Calculated properties

We ran PBE on CaFe6Bi2 (space group P3m1) and found that its cell length a is 5.219 angstrom and its unit-cell edge length c is 12.80 angstrom. When ordered Mg0.5Zn0.5Se (space group R-3m) (uniaxial [0001] strain of -2%) is calculated with PBE (remark: doubtful: the gap is so narrow that the bands may be inverted), the me* is 0.22 m_0. When Cs2CuInBr6 (space group I4/mmm) is calculated with PET-OMat-S (machine-learned potential), the V/N is 35.2 A^3/atom. When zinc blende Si0.5Ge0.5 (biaxially strained by -0.8% in the (110) plane) is calculated with PBE0@PBE, the calculated Eg^dir is 3.252 eV. We ran PBEsol on GaAs and found that its V/N is 22.7 A^3/atom. Measurements on it find a volume of 22.59 Å³/atom (diffraction). We ran PBEsol on GaP (space group R-3m) (biaxially strained by -1% in the (11-20) plane) and found that its V/N is 19.9 A^3/atom. Experiment gives unstrained GaP (F-43m) a volume of 20.24 Å³/atom (diffraction). When ordered Mg0.5Zn0.5O (space group P3m1) (2.5 GPa) is calculated with HSE06@PBE, the calculated Eg^dir is 3.656 eV. As measured, Mg0.5Zn0.5O (alloy, P63mc) has a band gap of 4.5 eV (film). When Sr4MnSn3O12 (space group P4/mmm) is calculated with PBE+U, the V/N is 13.4 A^3/atom.